Calculated properties

Formula & Space group & System & Method & Remark & Result & measured \\
\hline
orthorhombic MnRb2S2 & Ibam & neutral manganese vacancy, 30 atoms/cell & DFT-PBE & not the ground state & total spin magnetic moment of the cell 23 Bohr magnetons; max. atomic spin moment ms 3.952 Bohr magnetons & - \\
tetragonal ordered Ga0.75Al0.25As & P-4m2 & silicon dopant on a gallium site (site 1 of 2), +1% biaxial strain in the (001) plane, 1/12 doping & DFT-PBEsol & doubtful & c lattice constant 11.11 Å & - \\
hexagonal SnMn3 & P6_3/mmc & - & DFT-PBEsol & - & max. atomic spin moment ms 1.657 Bohr magnetons & ordered moment = 3 μB (for Mn, by neutron diffraction) \\
tetragonal SnZnCu2S4 & I-42m & neutral zinc-on-tin antisite defect, 32 atoms/cell & DFT (r2SCAN) & doubtful: the moment doesn't fit the electron count, so bands are partly filled on this k-mesh & total spin magnetic moment of the cell 0.742 Bohr magnetons; max. atomic spin moment ms 0.054 Bohr magnetons & - \\